Calculated properties

Q: What does PBEsol give for Ga3AlN2Sb2 (No. 160)?
A: The atomic volume is 17.5 A^3/atom.

Task: estimate the optB86b-vdW result for HgGeS (No. 156) (-1.2% biaxial strain in the (0001) plane).
Answer: elastic strain energy 1.350 meV per atom and mean in-plane normal stress in the tension-positive convention -0.699 GPa

When ZnTe (zinc blende, F-43m) is measured, the highest zone-centre phonon is 177 cm⁻¹ (single crystal, 300 K, off-resonance Raman).
Q: What does BEEF-vdW give for ZnTe (zinc telluride) (No. 181) (remark: without LO-TO splitting)?
A: The highest-frequency Γ mode without LO–TO splitting is 170 1/cm.

Task: estimate the N12 result for SrGeNb2O8 (No. 12) (remark: without LO-TO splitting).
Answer: highest-frequency Γ mode without LO–TO splitting 925 1/cm